[hybrid DFT (HSE06)] YScO2(O2) (Cm): theoretical least direct gap = 5.60 eV, theoretical band gap with spin-orbit coupling = 5.47 eV
[hybrid DFT (HSE06)] Nb2F5 (Im-3m): theoretical least direct gap = 1.88 eV
[hybrid DFT (HSE06)] Cu2HgSiTe2Se2 (C2): theoretical least direct gap = 0.84 eV, density = 6.28 g/cm³, energy above competing phases = 22 meV/atom
[hybrid DFT (HSE06)] Zr2TiO6 (P42/mnm): theoretical least direct gap = 4.29 eV
[hybrid DFT (HSE06)] BiSbTe2S (R3m): theoretical least direct gap = 0.68 eV, theoretical band gap with spin-orbit coupling = 0.06 eV
[hybrid DFT (HSE06)] SrAu2F8 (I422): theoretical least direct gap = 4.41 eV
[hybrid DFT (HSE06)] Ba2YGaTe5 (Cmc21): theoretical least direct gap = 1.08 eV, theoretical band gap with spin-orbit coupling = 0.82 eV [lab value: band gap = 1.08 eV (powder, diffuse reflectance)]
[hybrid DFT (HSE06)] zinc-blende MgSe: theoretical least direct gap = 3.68 eV, theoretical band gap with spin-orbit coupling = 3.54 eV [lab value: band gap = 4.05 eV (zinc blende, 300 K), band gap = 4.0 eV (zincblende)]
[hybrid DFT (HSE06)] Na2BeSiO4 (P21/c): theoretical least direct gap = 6.66 eV
[hybrid DFT (HSE06)] Cd3Se2S (Cc): theoretical least direct gap = 1.65 eV, theoretical band gap with spin-orbit coupling = 1.55 eV
[hybrid DFT (HSE06)] lithiowodginite (LiTa3O8): theoretical least direct gap = 5.09 eV
[hybrid DFT (HSE06)] Zn4TeSe3 (I-42m): theoretical least direct gap = 2.29 eV, theoretical band gap with spin-orbit coupling = 2.10 eV
[hybrid DFT (HSE06)] TaNbO4 (C2/m): theoretical least direct gap = 1.15 eV, theoretical band gap with spin-orbit coupling = 0.84 eV
[hybrid DFT (HSE06)] Ag8Zn3NiSc4F28 (P-1): theoretical least direct gap = 4.08 eV
[hybrid DFT (HSE06)] Ag4CdGe2S7 (Cc): theoretical least direct gap = 1.96 eV, theoretical band gap with spin-orbit coupling = 1.89 eV
[hybrid DFT (HSE06)] YSc3O6 (Ia-3): theoretical least direct gap = 5.47 eV, theoretical band gap with spin-orbit coupling = 5.41 eV
[hybrid DFT (HSE06)] MgZnTi2O6 (R3): theoretical least direct gap = 5.10 eV, density = 4.56 g/cm³, energy above competing phases = 17 meV/atom
[hybrid DFT (HSE06)] Cu2Ta4O11 (C2/c): theoretical least direct gap = 2.84 eV, theoretical band gap with spin-orbit coupling = 2.55 eV, density = 8.19 g/cm³, energy above competing phases = 20 meV/atom
[DFT (r2SCAN)] CaTi2SnO6 (I4mm): theoretical least direct gap = 2.41 eV
[hybrid DFT (HSE06)] In3AsSe6 (Cm): theoretical least direct gap = 1.93 eV, theoretical band gap with spin-orbit coupling = 1.24 eV
[DFT (r2SCAN)] Ag2CdSiTeS3 (Cm): theoretical least direct gap = 1.16 eV
[r2SCAN+rVV10] CdSb2 (I4122): theoretical least direct gap = 0.53 eV
[hybrid DFT (HSE06)] monoclinic Cu2GeS3 (Cc): theoretical least direct gap = 1.23 eV [lab value: band gap = 1.59 eV (exciton photoluminescence)]
[hybrid DFT (HSE06)] PbCN2 (Pnma): theoretical least direct gap = 2.87 eV, theoretical band gap with spin-orbit coupling = 2.37 eV